[HSE06@PBE] zinc telluride in #186: calculated energy gap = 2.11 eV; vs experiment: ZnTe (F-43m): band gap = 2.39 eV (2 K)